Simulation summary

PBE predicts that the (010) surface of PtPd2Ni3Si3 (Amm2) (15.9 Å film) has an electron work function of 4.7 eV.

PBE predicts that a trigonal PtSeTe(11-20) slab (No. 164) (t_film = 5.9 Å) has an electron work function of 5.2 eV.

PBE gives the (100) face of orthorhombic palladium nickel silicide (PdNiSi2) (No. 31) (t_film = 6.8 Å) an electron work function of 4.5 eV.

Experiment gives C (P63/mmc) a work function of 4.8 eV (film, 7 layers, Kelvin probe force microscopy in ultra-high vacuum). vdW-DF2 predicts that a 2D form of graphite (carbon) (No. 194) (2 layers thick) (remark: doubtful) has an electron work function of 4.5 eV.

Measurements on InSb (F-43m) find a work function of 4.77 eV (300 K, photoelectric emission). PBE predicts that an orthorhombic indium monoantimonide(010) slab (No. 59) (t_film = 15.0 Å) has an electron work function of 4.3 eV.

PBE gives the (110) surface of MnCrGe2 (Fm-3m) (8.2 Å film) an electron work function of 4.6 eV.

PBE gives a rhombohedral Si2CGe(11-20) slab (No. 160) (t_film = 5.2 Å) an electron work function of 4.8 eV.

PBE predicts that a Pb-for-Bi substitution (PbBi) in a sheet of BiSbS3 (substituted fraction x = 1/4) has an electron work function of 6.0 eV.

PBEsol gives a 2D form of tantalum tin selenide (TaSn3Se8) an electron work function of 5.5 eV.

PBE predicts that the (001) face of orthorhombic TiAl4 intermetallic (No. 71) (t_film = 7.0 Å) has an electron work function of 4.6 eV.

Measurements on EuB6 (Pm-3m) find a work function of 4.9 eV (thermionic emission). PBEsol gives a cubic europium hexaboride(110) slab (No. 221) (t_film = 14.6 Å) an electron work function of 5.0 eV.

WC predicts that a tetragonal dihafnium silicide(100) slab (No. 140) (t_film = 12.9 Å) has an electron work function of 2.6 eV.

PBE gives a cubic ReSTe(001) slab (No. 216) (t_film = 10.2 Å) an electron work function of 4.6 eV.

r2SCAN gives the (111) face of cubic YPb3 intermetallic (No. 221) (t_film = 11.3 Å) an electron work function of 3.7 eV.

PBEsol gives a (110) film of MnTe (about 10 Å thick, with Zn for the outermost Mn) an electron work function of 4.3 eV.

PBE+D3(BJ) predicts that a 2D form of monoclinic ordered Nb0.5Ta0.5O2 (No. 8) (1-layer) has an electron work function of 6.9 eV.